Calculated properties

[PET-OMAD-S+D3(BJ) (machine-learned potential)] monoclinic ordered Ge1.5Si1.5N4 in Pm, uniaxially strained by -1.5% along [100]: energy relative to the unstrained cell = 1.842 meV/atom, uniaxial stress, positive in tension = -3.426 GPa
[r2SCAN] monoclinic AsNb3P2 in Cm, ordering with Cm symmetry, 25% of pairs unlike: density of states within about 0.4 eV of the Fermi level = 0.238 states/eV per atom
[PET-MAD-S 1.6 (machine-learned potential)] rhombohedral ordered AlP0.6As0.4 in R3m: elastic constant C44 = 39.08 GPa, Poisson's ratio (Hill average) = 0.253, Vickers hardness (empirical estimate) = 6.684 GPa, longitudinal speed of sound in a polycrystal = 6.767 km/s, transverse speed of sound in a polycrystal = 3.892 km/s, elastic Debye temperature = 463.1 K
[LDA] monoclinic BiMnTe3 in C2/m: energy of formation = -0.05 eV per atom
[r2SCAN] rhombohedral Fe4Pt in R-3m (remark: doubtful: it includes the strain energy of another functional's geometry): energy of formation = -0.17 eV per atom
[PBE] rhombohedral ordered Hg0.5Zn0.5Se in R3m, (11-20)-plane biaxial strain: +1.6%: volume = 27.5 Å³ per atom
[PBEsol] NaLaRuTaO6 in F-43m: energy of formation = -2.43 eV per atom
[revPBE] orthorhombic O4ScTa in Cmc21, +3% biaxial strain parallel to (001), zero out-of-plane strain: calculated band gap = 3.20 eV
[r2SCAN+rVV10] rhombohedral AsBPSb in R3m: volume = 18.6 Å³ per atom
[rSCAN] MoReS2Se2 in P-6m2 (remark: doubtful: it includes the strain energy of another functional's geometry): energy of formation = -0.57 eV per atom
[r2SCAN] cubic Fe2Th in Fd-3m, external pressure of 3 GPa: volume = 16.9 Å³ per atom [lab value: Fe2Th (I4/mmm) at ambient pressure: volume 26.69 Å³/atom (diffraction)]
[rev-vdW-DF2] orthorhombic AsB2Ga2N3 in Pmm2: density = 4.092 g/cm³, mean distance to the nearest neighbour = 1.719 Å, lattice constant a = 3.083 Å, lattice constant b = 6.769 Å, lattice constant c = 5.407 Å, mean distance from the As site to its 3 nearest neighbours = 1.983 Å
[PBE] PbH4 in Cmcm (remark: doubtful: it includes the strain energy of another functional's geometry): energy of formation = 0.17 eV per atom
[PET-MAD-S 1.6 (machine-learned potential)] hexagonal ordered Ta0.5Nb0.5C in P-6m2, (0001)-plane biaxial strain: +1.5%: volume = 11.9 Å³ per atom
[PBE0@PBE] Bi2Te2Se, sheet, +1.6% biaxial strain in its plane: ionization potential = 6.14 eV
[PET-OMat-S (machine-learned potential)] HfCd2 in Fd-3m: volume = 21.3 Å³ per atom
[PBE] rhombohedral CdS3Zn2 in R3, +2% biaxial strain parallel to (0001), zero out-of-plane strain: calculated band gap = 1.48 eV
[PBEsol] rhombohedral AlInO3 in R-3c: hole mass (harmonic mean over directions) = 1.738 m_e
[PET-OMat-S (machine-learned potential)] TiNb3Ru8Al4 in R-3m, +1.2% biaxial strain in the (0001) plane: energy relative to the unstrained cell = 4.877 meV/atom, mean in-plane stress, positive in tension = 4.379 GPa
[PBEsol] tetragonal HfMnO6Sr2 in P4/mmm, (001)-plane biaxial strain: +1.2% (remark: not the ground state; doubtful): density of states within about 0.2 eV of the Fermi level = 0.179 states/eV per atom, spin polarisation near the Fermi level = 90.49 %
[MACE-MPA-0 (machine-learned potential)] SnZnO2 in R3m: volume = 15.6 Å³ per atom
[r2SCAN] orthorhombic BiP3Se2Te4 in Imm2, external pressure of 2 GPa: density of states within about 0.2 eV of the Fermi level = 0.515 states/eV per atom
[r2SCAN] monoclinic Ag7AuInSn in Pm, uniaxially strained by +1.6% along [001], zero transverse strain: mean distance to the nearest neighbour = 2.894 Å, shortest distance from In to its first shell of neighbours = 2.966 Å, longest distance from In to its first shell of neighbours = 3.202 Å
[HSE06@PBE] rhombohedral SSb2Te2 in R3m, (0001)-plane biaxial strain: -0.5%: calculated smallest direct gap = 0.690 eV